DFT results

When the zinc-blende CuCl (1 1 0) surface (F-43m) (5.8 Å film) is calculated with PBE+D3(BJ) (remark: doubtful: the cells may differ in a second way, such as a distortion that only some of them made, so their differences needn't come from the stated change), the E_vac − E_VBM is 5.36 eV.
In experiments on InTe (I4/mcm), the formation enthalpy is -71.2 kJ/mol (298.15 K, direct synthesis in a calorimetric bomb). We ran PET-MAD-S 1.6+D3(BJ) (machine-learned potential) on InTe (R3m) and found that its E_form is -0.47 eV per atom.
We ran rev-vdW-DF2 on CoVTe4 (P-6m2) and found that its electronic density of states near the Fermi level (within about 0.4 eV) is 0.712 states/eV per atom, its spin polarization near EF is -13.23 % and its maximum local spin moment is 0.755 μB.
When Na5InSe4 (P21/m) is calculated with PBE, the reciprocal of the direction-averaged inverse hole effective mass is 0.491 mₑ.
When Ru incorporated on the Ta sublattice (Ru_Ta) in K2TaNbO6 (P4mm) (1 in 4) is calculated with PBE (remark: doubtful), the maximum local spin moment is 1.760 μB.
We ran PET-OMat-S (machine-learned potential) on ScSbSeTe2 (R3m) (remark: doubtful: it includes the strain energy of another functional's geometry) and found that its E_form is -0.74 eV per atom.
We ran PBE on RuNiGe2 (P21/m) and found that its electronic density of states near the Fermi level (within about 0.2 eV) is 0.415 states/eV per atom.
We ran PBEsol on the IrPtGe2 (1 0 0) surface (Pmn21) (5.5 Å film) and found that its electronic density of states near the Fermi level (within about 0.4 eV) is 0.471 states/eV per atom.
When Co substituting for Ni (next to 3 Au, 1 Cu, 6 Ni and 4 Sn) in Ni4AuCuSn2 (R-3m) (6.25% Co) is calculated with r2SCAN+rVV10, the electronic density of states near the Fermi level (within about 0.4 eV) is 0.555 states/eV per atom.
When WSiGe (Pmmn) is calculated with PBE, the a-axis lattice constant is 3.282 Å, the cell parameter along the b axis is 8.068 Å and the c-axis lattice parameter is 6.592 Å.
When a neutral Na-on-Li antisite (Na_Li) in NaLiNb2O6 (R3) (40-atom cell) is calculated with r2SCAN, the average nearest-neighbor outward relaxation at the defect site is 0.074 Å and the largest displacement magnitude among host-lattice atoms is 0.126 Å.
When the MgSnO2 (0 1 0) surface (P21/m) (3.5 Å film) is calculated with HSE06+D3(BJ), the calculated direct gap Eg,dir is 2.767 eV.
We ran PBEsol on Pb3SSeTe (P3m1) (remark: doubtful: it includes the strain energy of another functional's geometry) and found that its E_form is -0.46 eV per atom.
We ran r2SCAN on Ga5AlSbAs5 (P2) and found that its electron effective mass m* is 0.06 mₑ.
When the (110) surface of MgHf2N3I (P4/mmm) (4.5 Å film) is calculated with PBE, the calculated band gap Eg is 1.29 eV.
We ran PBEsol on AlGaB2As4 (P-42m) and found that its longitudinal wave speed cL in a polycrystal is 6.112 km s⁻¹, its S-wave velocity of the polycrystalline material is 3.625 km s⁻¹ and its θD^el is 456.6 K.